Computed values

| Formula | Space group | Functional | Result | lab value |
|---|---|---|---|---|
| PbCu2O2 | C2/c | r²SCAN+U+rVV10 | theoretical band gap 1.13 eV | band gap = 1.7 eV (powder, optical measurement) |
| Li2ZnGeS4 | I-4 | HSE | static dielectric constant 7.2 | - |